Calculated properties

RPBE+D4+SOC gives Hg2 Mg4 Se3 Te3 in P3m1 a volume of 30 Å³/atom.
r2SCAN meta-GGA gives magnesium zinc aluminum oxide (MgZnAl₄O₈) in Cm (biaxially strained by +1.5% in the (001) plane) a volume of 10 Å³/atom.
r2SCAN+D3(BJ) predicts that magnesium tin oxide (MgSn₃O₄) in Pmm2 (at 4.5 GPa) has a volume of 15 Å³/atom.
DFT (PBEsol) gives Cd2SeTe in P4/mmm a volume of 25 Å³/atom.
PET-OMat-S (machine-learned potential) predicts that ordered Hf₀.₄Ti₀.₆N in I4/mmm has a volume of 11 Å³/atom.
SevenNet-l3i5 (machine-learned potential) gives cadmium sulfide (CdS) in P6₃mc a volume of 26 Å³/atom. In experiments on CdS (F-43m), the volume is 24.81 Å³/atom (diffraction).
PBE+D3(BJ) gives Pt3 S4 Se4 Zr1 in P3m1 a volume of 20 Å³/atom.
MEAM (force field) predicts that the Fe-Co-Ni compound FeCoNi₆ in P4/mmm has a volume of 11 Å³/atom.
DFT (PBE) predicts that Au3 I1 P1 Rb1 in P3m1 has a volume of 35 Å³/atom.
DFT-LDA gives Pb1 S2 Sb1 in P6₃/mmc a volume of 26 Å³/atom.
MACE-MPA-0+D3(BJ) (machine-learned potential) gives CsBSe3 in P21/c a volume of 28 Å³/atom. Measurements on CsBSe3 (P21/c) find a volume of 28.56 Å³/atom (diffraction).
PBE+D3(BJ) predicts that Hg6 S2 Se1 Te3 in P31m has a volume of 31 Å³/atom.
PBE+rVV10L predicts that Ni2GeSi in Pmc21 (+1.5% biaxial strain in the (001) plane) has a volume of 13 Å³/atom.
DFT (PBEsol) gives ordered AlAs₀.₇₅Sb₀.₂₅ in Pmm2 (remark: doubtful) a volume of 24 Å³/atom.
PET-OMAD-S (machine-learned potential) gives Rb2FBr in P4/mbm (at 4 GPa) a volume of 25 Å³/atom.
DFT (PBE) predicts that ordered HgSe₀.₅Te₀.₅ in P3m1 (remark: doubtful) has a volume of 34 Å³/atom.
DFT (PBEsol) gives indium aluminum arsenide (In₂AlAs₃) in Pm a volume of 26 Å³/atom.
Stillinger-Weber (force field) gives ordered Cd₀.₇₅Hg₀.₂₅Te in Cm a volume of 34 Å³/atom.
DFT (PBEsol) gives ordered Zr₀.₂₅Ti₀.₇₅O₂ in P4̄m2 (ε_[110] = +1.5%, uniaxial) a volume of 12 Å³/atom.
DFT (PBE) gives LiAuF2 in P4/mmm a volume of 17 Å³/atom.
PET-MAD-S 1.6+D3(BJ) (machine-learned potential) predicts that Pt1 S6 Se2 Sn3 in Cm (at 2 GPa) has a volume of 21 Å³/atom.
r2SCAN meta-GGA gives calcium titanium oxide (CaTiO₃) in Amm2 a volume of 12 Å³/atom. In experiments on CaTiO3 (Pnma), the volume is 11.18 Å³/atom (diffraction).
PBEsol+U gives 2H delafossite CuAlO₂ a volume of 10 Å³/atom. When it is measured, the volume is 9.99 Å³/atom (diffraction).
r2SCAN meta-GGA predicts that cobalt nickel boride (CoNi₂B₃) in C2/m (at 1.5 GPa) has a volume of 8 Å³/atom.
PET-OMAD-S (machine-learned potential) predicts that hafnium titanium nitride (Hf₃Ti₄N₇) in R3̄m has a volume of 10 Å³/atom.
PBE+rVV10L gives Ge1 Hf3 O8 in C2/m a volume of 12 Å³/atom.
DFT (PBE) gives magnesium cadmium tungsten oxide (MgCdW₂O₈) in P2 a volume of 12 Å³/atom.
DFT (PBE) predicts that Sn4ZrGe3 in P3m1 has a volume of 31 Å³/atom.
PET-OMat-S (machine-learned potential) predicts that the Hf-Fe compound HfFe₂ in Fd3̄m has a volume of 14 Å³/atom.
PET-OMat-S+D3(BJ) (machine-learned potential) predicts that Ga3BAs3Sb in Cm has a volume of 22 Å³/atom.
RPBE predicts that ordered ZnSe₀.₅Te₀.₅ in P3m1 has a volume of 28 Å³/atom.
PET-MAD-S 1.6 (machine-learned potential) predicts that titanium aluminum arsenide (TiAlAs) in Fdd2 (biaxially strained by +2.4% in the (001) plane) has a volume of 16 Å³/atom.